Q: What does HSE06 hybrid DFT give for Cu2MgSiTe4 (#121)?
A: The calculated bandgap energy is 1.56 eV.

Task: estimate the HSE06 hybrid DFT result for matlockite PbClF.
Answer: calculated bandgap energy 4.52 eV
When it is measured, the optical gap is 4.59 eV (single crystal, transmission edge).

Task: estimate the HSE06 hybrid DFT result for LiBeF3 (Fmmm).
Answer: calculated bandgap energy 9.81 eV

Task: estimate the G0W0 with spin-orbit coupling result for Li2Ge2VB3O12 (#82).
Answer: calculated bandgap energy 5.79 eV

Task: estimate the r2SCAN+D4 result for Li3Ge4Cl11 (P-1).
Answer: calculated bandgap energy 2.98 eV

Q: What does HSE06 hybrid DFT give for Co2Si-type Sr2Ge?
A: The calculated bandgap energy is 0.79 eV.

Q: What does HSE06 hybrid DFT give for La2AlO3N (#107)?
A: The calculated bandgap energy is 2.20 eV.

Task: estimate the r2SCAN meta-GGA result for Cu2Th3P2O4 (#166).
Answer: calculated bandgap energy 0.98 eV

Task: estimate the GW (G0W0@r2SCAN) result for TlBH4 (P42/nmc) (start: r²SCAN).
Answer: calculated bandgap energy 5.97 eV

Task: estimate the DFT (PBEsol) result for Li2Rh (#191).
Answer: calculated bandgap energy 0.00 eV

Q: What does r2SCAN+rVV10 give for Ca3Zn2Ga2 (Immm)?
A: The calculated bandgap energy is 0.00 eV.

Q: What does r2SCAN meta-GGA give for Na3Ga5S6 (C2/m)?
A: The calculated bandgap energy is 2.15 eV.

Q: What does HSE06 hybrid DFT give for AgSbSe2 (Fd-3m)?
A: The calculated bandgap energy is 0.54 eV.
In experiments on AgSbSe2 (Fm-3m), the band gap is 0.58 eV (298 K).

Task: estimate the r2SCAN meta-GGA result for Er2MgZr (Fm-3m) (remark: 4f levels left out).
Answer: calculated bandgap energy 0.00 eV

Q: What does HSE06 hybrid DFT give for Zr3N2Te2I2 (#12)?
A: The calculated bandgap energy is 0.15 eV.

Task: estimate the HSE06 hybrid DFT result for TmPtOS2Cl (#164) (remark: 4f levels left out).
Answer: calculated bandgap energy 0.72 eV

Q: What does r2SCAN+rVV10 give for NaLi2PH2 (#26)?
A: The calculated bandgap energy is 2.77 eV.

Task: estimate the r2SCAN meta-GGA result for Rb2Zr2O5 (#12).
Answer: calculated bandgap energy 4.35 eV

Q: What does r2SCAN meta-GGA give for CaAu2Ge2 (#129)?
A: The calculated bandgap energy is 0.00 eV.

Q: What does HSE06 hybrid DFT give for LiBeP (#129)?
A: The calculated bandgap energy is 1.75 eV.

Q: What does HSE06 hybrid DFT give for KPb3SbTe5 (R3m)?
A: The calculated bandgap energy is 0.67 eV.

Task: estimate the r2SCAN+rVV10 result for Pb2(BO3)Br (#150).
Answer: calculated bandgap energy 3.62 eV
In the lab, Pb2(BO3)Br (P321) shows a band gap of 3.33 eV (UV absorption edge).

Task: estimate the optB86b-vdW result for SnGeF4 (P21).
Answer: calculated bandgap energy 3.71 eV

Task: estimate the HSE06 hybrid DFT result for Cs2RbNa2H5 (#139).
Answer: calculated bandgap energy 3.70 eV

Task: estimate the r2SCAN+rVV10 result for MoSn5Se2 (#164).
Answer: calculated bandgap energy 0.00 eV

Task: estimate the HSE06 hybrid DFT result for CsRbPb2Br6 (#6).
Answer: calculated bandgap energy 2.59 eV

Q: What does HSE06 hybrid DFT give for defect chalcopyrite ZnIn2Se4?
A: The calculated bandgap energy is 1.82 eV.
Experimentally, it has a band gap of 1.82 eV (defect chalcopyrite, 298 K).

Q: What does HSE06 hybrid DFT give for LiAgAs2Te4 (#12)?
A: The calculated bandgap energy is 0.81 eV.

Q: What does HSE06 hybrid DFT give for Cs2SrBr4 (#139)?
A: The calculated bandgap energy is 5.41 eV.

Task: estimate the HSE06 hybrid DFT result for Be5Te3Se2 (I-4m2).
Answer: calculated bandgap energy 2.62 eV

Task: estimate the HSE06 hybrid DFT result for LiAg2H3S3 (#8).
Answer: calculated bandgap energy 2.66 eV

Task: estimate the HSE06 hybrid DFT result for Na2ZnSiSe4 (#7).
Answer: calculated bandgap energy 3.20 eV